With r²SCAN, we obtain for a sheet of WVS2Te2 a net magnetic moment of 0.11 μB/atom.
With revPBE, we obtain for monoclinic HfNbV$_2$O$_8$ (P2/m, No. 10) a net magnetic moment of 0.25 μB/atom.
With r²SCAN, we obtain for tetragonal LiMnVF$_6$ (P4$_2$nm, No. 102) a net magnetic moment of 0.78 μB/atom.
With WC, we obtain for ZrVN2 (P-3m1) a net magnetic moment of 0.25 μB/atom.
Calculations on monoclinic K$_4$NiFe$_2$O$_6$ (C2/m, No. 12) with PBE+U yield a net magnetic moment of 0.00 μB/atom.
With PBE+U, we obtain for AgCoF11Zr2 (P-1, No. 2) a net magnetic moment of 0.20 μB/atom.
Calculations on tetragonal MnNiAl$_2$ (P4/mmm, No. 123) with r2SCAN+rVV10 yield a net magnetic moment of 0.58 μB/atom. Measurements on Ni0.5Mn0.5Al (alloy, Pm-3m) find a saturation moment per atom of 0.385 μB (4 K, vibrating sample magnetometry).
Calculations on hexagonal Pd$_2$CoNi (P$\bar{6}$m2, No. 187) with SCAN yield a net magnetic moment of 0.89 μB/atom.
Calculations on tetragonal MnO$_2$ (P4$_2$nm, No. 102) (+1% strain along [110], no Poisson relaxation) with PBE yield a net magnetic moment of 0.00 μB/atom.
Calculations on orthorhombic CoAs (Pnma, No. 62) with PW91 yield a net magnetic moment of 0.12 μB/atom.
Calculations on cubic LuFe$_2$ (Fd$\bar{3}$m, No. 227) with PBEsol yield a net magnetic moment of 0.93 μB/atom. Measurements on it find a saturation moment per atom of 0.967 μB.
Calculations on rock-salt NiO (+2% (001) biaxial strain, out-of-plane dimension fixed) with PBEsol (remark: not the ground state) yield a net magnetic moment of 0.68 μB/atom.